Task: estimate the MACE-MPA-0 (machine-learned potential) result for CeIr5 in P6/mmm, hexagonal (at 20 GPa).
Answer: volume 16.6 Å3/atom
In experiments on CeIr5 (P6/mmm) at ambient pressure, the volume is 17.43 Å³/atom (diffraction).

Task: estimate the rigid-ion Morse (force field) result for zinc metatitanate in Pna2_1, orthorhombic (remark: doubtful).
Answer: lowest ω_opt(Γ) (< 0 if imaginary) 58.85 cm^-1

Q: What does GGA-PBE give for Si3Ge2Sn in Imm2, orthorhombic (-1% biaxial strain in the (001) plane)?
A: The volume is 23.5 Å3/atom.

Q: What does CHGNet 0.3.0 (machine-learned potential) give for ScInO3 in P6_3/mmc, hexagonal (-1.5% biaxial strain in the (10-10) plane)?
A: The strain energy is 3.257 meV per atom and the mean in-plane stress σ∥ (positive = tensile) is -2.652 GPa.

Task: estimate the GGA-PBEsol result for Sb4Se2STe3 in Cm, monoclinic (+3% biaxial strain in the (010) plane) (remark: doubtful: the average over energy may be far from the value at the Fermi level itself, and can even change the other way).
Answer: density of states N(E) averaged over approximately EF ± 0.2 eV 0.158 states/eV per atom

Task: estimate the r²SCAN result for Ba2ZrPbO6 in P4/mmm, tetragonal.
Answer: calculated electronic band gap 0.87 eV

Q: What does rSCAN give for K5AgSe3 in P-62m, hexagonal (remark: doubtful)?
A: The hole effective mass (harmonic mean over directions) is 4.052 mₑ.

Q: What does GGA-PBE give for PtCuNi in F-43m, cubic?
A: The volume is 15.0 Å3/atom.

Q: What does PBE+D3(BJ) give for Al2SeS in P2_1/m, monoclinic?
A: The electron band mass is 1.17 mₑ.

Q: What does r2SCAN+rVV10 give for body-centered cubic aluminum?
A: The density of states N(E) averaged over approximately EF ± 0.2 eV is 0.388 states/eV per atom and the average vF is 16.53 10⁵ m/s.

Q: What does PBE0@PBE give for GaAl5As6 in Pmm2, orthorhombic?
A: The calculated minimum direct band gap is 2.700 eV.

Task: estimate the PBE+D3(BJ) result for MgCd2ZnSe4 in P1, triclinic.
Answer: enthalpy of formation -0.72 eV atom⁻¹

Task: estimate the optB88-vdW result for an atomically thin sheet of cobalt bromide (+0.8% uniaxial strain along a shortest lattice vector).
Answer: density of states N(E) averaged over approximately EF ± 0.2 eV 0.824 states/eV per atom, spin polarization near the Fermi level -54.29 % and maximum local spin moment 2.379 μB

Task: estimate the GW (G0W0 from PBEsol) result for cubic perovskite lanthanum scandate.
Answer: calculated minimum direct band gap 3.959 eV
In experiments on LaScO3 (Pnma), the band gap is 6.0 eV (onset of optical conductivity).

Q: What does HSE06@PBE give for MgZnGe2O6 in R3 (+2% biaxial strain in the (0001) plane, other dimensions held)?
A: The calculated minimum direct band gap is 4.508 eV.

Task: estimate the rigid-ion Morse (force field) result for SnSiO4 in Cmmm, orthorhombic.
Answer: bulk elastic modulus 259 GPa